First-principles data

ordered Al0.5In0.5Se [Cm, No. 8] was studied in DFT (r2SCAN), where its cell volume per atom equals 23.4 Å³/atom.

Within PBEsol+D3(BJ), MgHgO2 [R-3m] is found to have a directionally averaged hole effective mass (harmonic mean) of 1.278 m₀, a second-order elastic constant C11 of 157.7 GPa, a second-order elastic constant C12 of 53.73 GPa, a second-order elastic constant C13 of 63.10 GPa and a second-order elastic constant C33 of 441.4 GPa.

Ag2SrBaTe2F2 [P4mm, No. 99] was studied in r2SCAN-L, where its directionally averaged hole effective mass (harmonic mean) equals 0.569 m₀.

Na2GeCl4 [Cmmm, No. 65] was studied in DFT-LDA, where its E_f equals -1.54 eV/atom.

Within DFT (r2SCAN), Sn2Co2ZrLa [P-3m1, No. 164] is found to have a mass density of 7.675 g/cm³, an average distance from each atom to its closest neighbor of 2.719 angstrom, a lattice parameter along the a axis of 4.360 angstrom, a c of 7.694 angstrom and a mean Sn-site bond distance (CN = 4) of 2.663 angstrom.

Within RS-DDH, SnCdLi2S4 [I-42m, No. 121] (+3% biaxial strain in the (001) plane, other dimensions held) is found to have a calculated bandgap of 3.24 eV. As measured, unstrained SnCdLi2S4 (Pmn21) has a band gap of 3.26 eV (powder, diffuse reflectance).

PbLi2Cl4 [C2/m, No. 12] was studied in DFT (PBEsol), where its directionally averaged hole effective mass (harmonic mean) equals 1.410 m₀, its G_Hill equals 5.92 GPa, its E_VRH equals 15.06 GPa, its Voigt-Reuss-Hill Poisson ratio ν_VRH equals 0.273 and its polycrystalline longitudinal sound velocity equals 2.369 km s⁻¹.

Sc2CH2 [P-3m1, No. 164] (+1% biaxial strain in the (0001) plane) was studied in hybrid DFT (HSE06), where its lowest optical phonon frequency at Γ (imaginary shown as negative) equals 213.6 1/cm.

Sc3Ni2Zn [P4/mmm] (-1.2% biaxial strain in the (100) plane) was studied in PET-OMat-S (machine-learned potential), where its cell volume per atom equals 16.6 Å³/atom.

Within rVV10, InVSbF6 [P3, No. 143] is found to have a G_Hill of 10.85 GPa, an E_VRH of 28.15 GPa, a second-order elastic constant C11 of 67.34 GPa, a second-order elastic constant C12 of 42.76 GPa, a second-order elastic constant C13 of 15.31 GPa and a second-order elastic constant C33 of 13.60 GPa.

AgPt4Sr [F-43m, No. 216] (on the lattice of CaPt4Ag) was studied in MS-B86bl, where its DOS near EF (about ±0.2 eV) equals 0.542 states/eV per atom.

Ca2WSeO8 [I-4] was studied in PET-OMAD-S (machine-learned potential), where its polycrystalline shear wave velocity equals 2.663 km s⁻¹ and its Debye temperature derived from elastic moduli equals 381.6 K.

chalcopyrite CuGaTe2 [I-42d] was studied in PET-OMat-S (machine-learned potential), where its cell volume per atom equals 28.2 Å³/atom.

Within PET-MAD-S 1.6 (machine-learned potential), CsBi2F7 [Cmmm] is found to have an E_f of -2.72 eV/atom.

ZrF4 [Fdd2, No. 43] was studied in DFT (PBEsol) (remark: doubtful), where its c equals 6.057 angstrom.

Within TASK, ZnCd3S3Se [Pm, No. 6] is found to have a directionally averaged hole effective mass (harmonic mean) of 0.517 m₀.

Pb4SSe2Te [P4/mmm, No. 123] (+0.5% biaxial strain in the (001) plane) was studied in GFN1-xTB (tight binding), where its lowest optical phonon frequency at Γ (imaginary shown as negative) equals -152.8 1/cm.

Ti2BP [P63/mmc, No. 194] was studied in hybrid DFT (HSE06), where its E_f equals -0.96 eV/atom.

Within DFT (PBEsol), Ti2MoPd [Fm-3m] is found to have a second-order elastic constant C44 of 71.42 GPa, a Voigt-Reuss-Hill Poisson ratio ν_VRH of 0.311, a polycrystalline longitudinal sound velocity of 6.011 km s⁻¹, a polycrystalline shear wave velocity of 3.145 km s⁻¹ and a Debye temperature derived from elastic moduli of 424.8 K.

Within DFT (r2SCAN), PdTi5 [Cmmm, No. 65] (+2% uniaxial strain along [100]) is found to have a DOS near EF (about ±0.2 eV) of 1.309 states/eV per atom, a strain energy Es of 2.234 meV/atom and a stress along the uniaxial loading direction (positive for tension) of 1.857 GPa.

Within DFT (r2SCAN), Zn3Cd3S2Te4 [P3m1, No. 156] (+2.25% shear strain between [1-100] and [0001]) is found to have a strain energy Es of 0.674 meV/atom and a tangential stress of 0.338 GPa.

Within hybrid DFT (HSE06), HgCa2NSb [P4/mmm, No. 123] (remark: without LO-TO splitting) is found to have a highest Γ-point phonon frequency of 447 1/cm.

HgAgLiSiSe3Te [P1, No. 1] was studied in PET-OMat-S (machine-learned potential), where its G_Hill equals 14.37 GPa, its E_VRH equals 37.81 GPa, its highest phonon frequency at q = 0 for the cell used in the calculation equals 391.6 1/cm, its mixing energy relative to Ag2HgSiSe3Te and Li2HgSiSe3Te in the Cm structure equals -1.299 meV/atom, its Voigt-Reuss-Hill Poisson ratio ν_VRH equals 0.316 and its polycrystalline longitudinal sound velocity equals 3.136 km s⁻¹.

ZrSHCl [R3m, No. 160] was studied in r2SCAN+D3(BJ), where its directionally averaged hole effective mass (harmonic mean) equals 0.876 m₀.